{"formula": "ScTiAu₂", "sg": "P4/mmm", "xc": "PBEsol", "longitudinal wave velocity of the polycrystalline aggregate [km s⁻¹]": 3.975, "S-wave velocity of the polycrystalline material [km s⁻¹]": 1.754, "Debye characteristic temperature from elastic data [K]": 225.8}
{"formula": "Mn₂CoSn", "sg": "F4̄3m", "xc": "PBEsol+SOC", "electronic density of states near the Fermi level (within about 0.2 eV) [states/eV per atom]": 1.336, "largest on-site spin moment [μB]": 3.244, "magnitude of the largest atomic orbital magnetic moment [μB]": 0.070}
{"formula": "ordered Sc₀.₅Ga₀.₅N", "sg": "P1", "xc": "PBEsol", "ΔEf [eV per atom]": -1.07}
{"formula": "rutile GeO2", "sg": "P42/mnm", "case": "+6.75% shear strain between [001] and [110]", "xc": "HSE06", "energy relative to the unstrained structure [meV/atom]": 20.93, "stress in shear [GPa]": 10.72}
{"formula": "CsAlSe3", "sg": "Cc", "case": "+1.6% biaxial strain in the (001) plane, other dimensions held", "xc": "BEEF-vdW", "calculated lowest direct band-gap energy E_dir [eV]": 1.849}
{"formula": "Sr₂Li₂AsPO₈", "sg": "Amm2", "xc": "AM05", "remark": "doubtful: it includes the strain energy of another functional's geometry", "ΔEf [eV per atom]": -2.30}
{"formula": "MgNb2O6", "sg": "Amm2", "xc": "PBEsol", "atomic volume [Å3/atom]": 17.0, "measured": "MgNb2O6 (Pbcn): volume = 11.31 Å³/atom (diffraction)"}
{"formula": "NaLiCdTiO₄", "sg": "I4̄", "xc": "MS-PBEl", "calculated VBM–CBM gap [eV]": 3.12}